{"formula": "hexagonal RbScO2", "sg": "P63/mmc, hexagonal", "case": "uniaxially strained by +2% along [1-100]", "xc": "HSE06", "calculated band gap [eV]": 5.04}
{"formula": "monoclinic Be4Si3CN8", "sg": "C2, monoclinic", "xc": "HSE06", "calculated band gap [eV]": 4.91}
{"formula": "trigonal Al2BAs3", "sg": "P3m1, trigonal", "xc": "HSE06", "calculated band gap [eV]": 1.21}
{"formula": "rhombohedral As4Se3", "sg": "R-3m, rhombohedral", "xc": "HSE06+D3(BJ)", "calculated band gap [eV]": 0.00}
{"formula": "tetragonal CsRbGeBr3Cl", "sg": "I4mm, tetragonal", "xc": "GGA-PBEsol", "calculated band gap [eV]": 1.06}
{"formula": "tetragonal ZnYSn2", "sg": "P4/mmm, tetragonal", "case": "same cell size and shape as MgYSn2", "xc": "LDA", "calculated band gap [eV]": 0.00}
{"formula": "Sc2SiGeO7", "sg": "Cm", "xc": "HSE06", "calculated band gap [eV]": 6.47}
{"formula": "trigonal MgAgCl3", "sg": "P-31m, trigonal", "case": "-1.2% isotropic strain within the (11-20) plane", "xc": "HSEsol", "calculated band gap [eV]": 4.47}
{"formula": "hexagonal Ru5Ni", "sg": "P-6m2, hexagonal", "xc": "AM05", "calculated band gap [eV]": 0.00}
{"formula": "Ba3SrNb2O9", "sg": "P-3m1", "case": "-4.5% biaxial strain in the (10-10) plane, other dimensions held", "xc": "r2SCAN+D3(BJ)+SOC", "calculated band gap [eV]": 3.45}
{"formula": "trigonal Pb2SnSSe2", "sg": "P-3m1, trigonal", "xc": "HSE06", "calculated band gap [eV]": 0.41}
{"formula": "triclinic RbAsCl3F", "sg": "P1, triclinic", "case": "-3% isotropic strain within the (001) plane", "xc": "r2SCAN0", "calculated band gap [eV]": 5.63}
{"formula": "trigonal ScIn6GaN8", "sg": "P3m1, trigonal", "xc": "LDA", "calculated band gap [eV]": 0.27}
{"formula": "MgLiN", "sg": "P42/mmc", "xc": "HSE06", "calculated band gap [eV]": 1.89, "lab value": "MgLiN (alloy, Fm-3m): band gap = 3.3 eV"}
{"formula": "orthorhombic In3AlSb3As", "sg": "Pmm2, orthorhombic", "xc": "r2SCAN0", "calculated band gap [eV]": 1.28}
{"formula": "tetragonal Na2AgPO4", "sg": "I-42m, tetragonal", "xc": "LDA", "calculated band gap [eV]": 1.54}
{"formula": "tetragonal GeSi6C7", "sg": "I-4m2, tetragonal", "xc": "MGGAC", "calculated band gap [eV]": 2.06}
{"formula": "Ba2TaSnO6", "sg": "P4/mmm", "case": "+1.5% uniaxial strain along [110], other dimensions held", "xc": "HISS", "calculated band gap [eV]": 0.00}
{"formula": "orthorhombic In2SbPS6", "sg": "Pmn21, orthorhombic", "xc": "HSE06", "calculated band gap [eV]": 1.75}
{"formula": "rhombohedral HgZnSSe", "sg": "R3m, rhombohedral", "xc": "LDA+U", "calculated band gap [eV]": 0.00}
{"formula": "triclinic K2SnSe3", "sg": "P-1, triclinic", "case": "-0.5% isotropic strain within the (001) plane", "xc": "RS-DDH", "calculated band gap [eV]": 3.25}
{"formula": "tetragonal Ti4IrZn3", "sg": "P4/mmm, tetragonal", "case": "same cell size and shape as Sc4IrZn3", "xc": "r2SCAN+SOC", "calculated band gap [eV]": 0.00}
{"formula": "orthorhombic N2O", "sg": "Pnma, orthorhombic", "case": "under 1 GPa pressure", "xc": "evGW0@PBEsol", "calculated band gap [eV]": 10.88}
{"formula": "trigonal HfRuI6", "sg": "P-31m, trigonal", "case": "+0.75% isotropic strain within the (0001) plane", "xc": "HISS", "calculated band gap [eV]": 2.99}